Calculated properties

GFN1-xTB (tight binding) run on zinc-blende GaP (F-43m) finished: empirically predicted hardness HV = 5.935 GPa, vL (polycrystal) = 5.710 km/s, transverse elastic wave velocity in the polycrystal = 3.254 km/s, elastic Debye temperature θD = 381.3 K; vs observed: Knoop hardness 9.5 GPa, longitudinal speed of sound 6.32 km/s (298 K), transverse speed of sound 3.75 km/s, Debye temperature 446 K (300 K)